Calculated properties

* Al3InSb4 (No. 215): r²SCAN+rVV10 calculated least direct gap 1.18 eV
* AlCo3FeMn2Si (No. 25): r2SCAN volume 11.4 Å³ per atom
* DyCoO3 (Pnma): r²SCAN+U shear modulus 112 GPa, Young's modulus 288 GPa
* GdBiTi2O7 (P21): r²SCAN+U bulk modulus 156 GPa
* TaW3O14N (No. 5): r²SCAN+U volume 14.6 Å³ per atom
* SiP (No. 167): r²SCAN+rVV10 net moment 0.00 μB per atom
* AuCsSi2Br6(111) surface (No. 205): r2SCAN surface energy 0.14 J/m²
* Zn3Pd(110) surface (No. 139): r2SCAN work function 4.45 eV
* Zn2HgK2SiTe6 (No. 15): HSE06 calculated least direct gap 1.79 eV
* Nb2Bi2Li2O9 (No. 165): HSE06 calculated band gap 4.05 eV
* CuAu-type InMg(100) surface: r²SCAN+rVV10 surface energy 0.78 J/m²
* MgS (No. 216): HSE06 volume 22.7 Å³ per atom [experimental value: MgS (Fm-3m): volume 17.61 Å³/atom (diffraction)]
* Pd3CaB (No. 221): r2SCAN density 7.88 g/cm³, cohesive energy 4.67 eV/atom, states at Fermi level 0.777 per eV per atom
* AgO (P42/mmc), spin-orbit: if heavy: r2SCAN logarithmic mean energy of the phonons that couple in r2SCAN, with any correction for spin-orbit coupling 17.1 meV, London penetration depth without defects in r2SCAN, with any correction for spin-orbit coupling 84 nm, coherence length without defects in r2SCAN, with any correction for spin-orbit coupling 20 nm, spread of the superconducting gap over the Fermi surface in r2SCAN, with any correction for spin-orbit coupling 36 %, product of λ and the phonons' mean square energy in r2SCAN, with any correction for spin-orbit coupling 712 meV²
* KNa4Ca4(AsO4)4F (I-4): r2SCAN energy of formation -2.33 eV per atom
* Ga2CdHg3Mg2Cu2Te10(10-1) surface (No. 5): r²SCAN+rVV10 surface energy 0.38 J/m²